Simulation summary

According to SevenNet-l3i5 (machine-learned potential), ReAg2Cl6 (space group R-3) (remark: doubtful: it includes the strain energy of another functional's geometry) has a heat of formation of -0.56 eV atom⁻¹.

According to PW91, the Ga_Ge defect (site 2 of 2) in HfZrGe2O8 (space group I-4) (1 in 4) (remark: doubtful: it includes the strain energy of another functional's geometry) has an energy of substitution of 1.46 eV.

At the SCAN level, Ti2Cu (space group I4/mmm) shows a density of states N(E) averaged over approximately E_F ± 0.4 eV of 0.666 states/eV per atom.

At the GFN1-xTB (tight binding) level, ordered Si0.125Ge0.875 (space group P-43m) shows a highest Γ-point phonon frequency of the simulation cell of 305.3 cm-1 and an alloy formation energy referenced to the Fd-3m phases of silicon and germanium of -18.92 meV atom⁻¹.

Measurements on bulk GaN (P63mc) find a band gap of 3.45 eV (298 K, direct). According to HSE06@PBE, the (10-10) surface of wurtzite gallium nitride (11.0 Å film) has a calculated lowest direct bandgap of 2.828 eV.

According to HSE06, MgAl2N2 (space group R-3m) has a calculated E_gap of 1.37 eV.

According to SevenNet-0 (machine-learned potential), the neutral V_F defect in a sheet of CdF2 (cadmium fluoride) (36-atom cell, F-rich) has a formation enthalpy of 3.83 eV.

According to MACE-MPA-0 (machine-learned potential), the (11-20) surface of InAuNiSn (space group P3m1) (4.2 Å film) has a surface energy per unit area of 0.71 J/m2.

Experiment gives KTaO3 (Pm-3m) a = 3.988 Å (cubic perovskite). According to PBE, KTaO3 (potassium tantalate) (space group Pm-3m) has a cell parameter a of 4.029 Å.

According to PBE+D3, the neutral H_i defect in rhombohedral antimony selenide (35-atom cell) has a calculated occupied-unoccupied gap of 0.000 eV.

At the WC level, the (11-20) surface of AlInO3 (space group R3c) (5.2 Å film) shows an E_vac − E_CBM of 4.76 eV.

According to PBE, the (11-20) surface of ordered ZnS0.5Te0.5 (space group R3m) (6.1 Å film) (remark: doubtful: it includes the strain energy of another functional's geometry) has a surface energy per unit area of 0.22 J/m2.